## Tl2SnAs2Se6 (P-3)
r2SCAN+rVV10 results
theoretical direct band gap: 1.05 eV
theoretical band-gap energy (incl. SOC): 0.80 eV
expt.: band gap 1.08 eV (powder, diffuse reflectance)

## SrIn2Cl4 (strontium indium chloride) (C2/m)
DFT-HSE06 results
theoretical direct band gap: 3.53 eV
theoretical band-gap energy (incl. SOC): 3.31 eV